Computed values

Calculations on PbBe2(PO4)2 (P21/c) with DFT-r2SCAN yield a volume of 11.8 Å³ per atom. Calculations on CoF3 (C2/m) with r2SCAN+U+rVV10 yield a volume of 12.7 Å³ per atom. Experimentally, CoF3 (R-3c) has a volume of 12.09 Å³/atom (diffraction). Calculations on Li2FeF4 (P21/c) with r2SCAN+U yield a volume of 10.5 Å³ per atom. With r2SCAN+rVV10, we obtain for Y6TiBi2 (P-62m) a volume of 29.4 Å³ per atom. With r2SCAN+rVV10, we obtain for C3H3N3S3 (P-1) a volume of 13.2 Å³ per atom. As measured, C3H3N3S3 (P-1) has a volume of 13.68 Å³/atom (diffraction). With r2SCAN+rVV10, we obtain for LaTh3Bi4 (Cmmm) a volume of 34.2 Å³ per atom. Calculations on Cs2TlVI6 (C2/m) with r2SCAN+U+rVV10 yield a volume of 43.6 Å³ per atom. With r2SCAN+rVV10, we obtain for Na3LaPu2Te6 (C2/m) a volume of 33.0 Å³ per atom. Calculations on EuFe4Cm3O12 (Pm) with r2SCAN+U yield a volume of 11.8 Å³ per atom. Calculations on HfTaNb2 (Fm-3m) with DFT-r2SCAN yield a volume of 18.9 Å³ per atom. With r2SCAN+U+rVV10, we obtain for BiFe2Cl8 (C2/m) a volume of 27.4 Å³ per atom. Calculations on Fe6ZnGe (P-6m2) with DFT-r2SCAN yield a volume of 12.2 Å³ per atom.